C6H6Cl3N3O2 (P21/c): theory against experiment

Volume. Experiment gives 12.80 Å³/atom (298 K, diffraction). Calculations give 11.86 Å³/atom with r2SCAN+rVV10.